Simulation summary

Mg4SnGe (space group P4/mmm) | revPBE | lowest optical phonon at the zone centre (negative if imaginary): 80.75 cm⁻¹
Hg3SeTe2 (space group C222) | DFT-LDA | density of states within about 0.2 eV of the Fermi level: 0.033 states/eV per atom
Li4AsI (space group I4/mmm) | DFT-LDA | formation energy: -0.70 eV/atom
PbRuO4 (space group Cmmm), at 12 GPa | DFT-LDA | magnetic moment: 0.00 μB/atom
zinc-blende GaAs, -3% biaxial strain in the (001) plane | GGA-PBEsol | volume: 22.4 Å³/atom [expt.: unstrained GaAs (F-43m): volume 22.59 Å³/atom (diffraction)]
HfZrS4 (space group P-3m1), +1.6% biaxial strain in the (0001) plane | GW (G₀W₀@PBE) | computed smallest direct gap: 2.309 eV
TaNbCo4 (space group F-43m), -1% uniaxial strain along [001] | GGA-PBE | magnetic moment: 0.15 μB/atom
B31 NiSi, +3% biaxial strain in the (001) plane | PET-OMat-S (machine-learned potential) (remark: without LO-TO splitting) | highest zone-center phonon: 389 cm-1 [expt.: NiSi (Pnma): highest zone-centre phonon 398 cm⁻¹ (film, Raman scattering at room temperature)]
LuFe2B2 (space group I4/mmm) | GGA-PBE | volume: 11.1 Å³/atom
Au2BiScO4 (space group P-3m1) | AM05 | volume: 15.9 Å³/atom
VWSe4, 2D sheet | r²SCAN+rVV10 | work function: 5.55 eV
Pd5CaSe (space group P4/mmm) | r²SCAN+rVV10 (remark: without LO-TO splitting) | highest zone-center phonon: 236 cm-1